Simulation summary

Ca4PdAu3Al4Ge4 [R3m] | PET-MAD-S 1.6 (machine-learned potential) | mean atomic volume: 21.4 A^3/atom
LiAg3Cu2P2S8 [C2] | HSE06 | mean atomic volume: 19.8 A^3/atom
Zr2VCu3 [R-3m] | HSE06 | mean atomic volume: 16.2 A^3/atom
Ca2BiS [R-3m] | r²SCAN+SOC | mean atomic volume: 27.9 A^3/atom
MnCoFe2Pd6Ni6 [I4mm] | r2SCAN | mean atomic volume: 12.7 A^3/atom
SrMg3La2 [P4/mmm] | r2SCAN | mean atomic volume: 33.2 A^3/atom
LaPd4AlIn [I-4m2] | PBEsol | mean atomic volume: 17.8 A^3/atom
TiNiAl2 [Cmcm] | r2SCAN | mean atomic volume: 14.3 A^3/atom
MgAg2GeSe4 [C2] | PBEsol | mean atomic volume: 25.2 A^3/atom
TaWMo2P4 [P3m1] | PBEsol | mean atomic volume: 14.5 A^3/atom
tin selenide (SnSe) [I4/mmm] | PET-OMat-S (machine-learned potential) | mean atomic volume: 29.7 A^3/atom; vs experiment: SnSe (Fm-3m): volume 27.27 Å³/atom (diffraction)
MgYPt2 [Fm-3m] | PBEsol | mean atomic volume: 18.3 A^3/atom
Rh3PtAl4 [Pmmm] | HSE06 | mean atomic volume: 13.4 A^3/atom
CuInSnSe4 [I-4] | PET-MAD-S 1.6+D3(BJ) (machine-learned potential) | mean atomic volume: 26.1 A^3/atom
Rb2ZrCl4Br2 [C2/m] | HSE06 | mean atomic volume: 33.4 A^3/atom
Ba2Zn2Al [C2/m] | r2SCAN | mean atomic volume: 29.8 A^3/atom